[PBE] Ni5PtCoMn in Pmmm: volume = 11.9 Å³ per atom
[PBEsol] PtLu2Li in Fm-3m, uniaxial strain ε = -0.8% along [001]: volume = 19.5 Å³ per atom
[PET-OMat-S (machine-learned potential)] ScCuSTe in Pmm2: volume = 22.2 Å³ per atom
[PBE] Mg3P2 in Pn-3m: volume = 21.9 Å³ per atom; vs lab value: volume 20.75 Å³/atom (diffraction)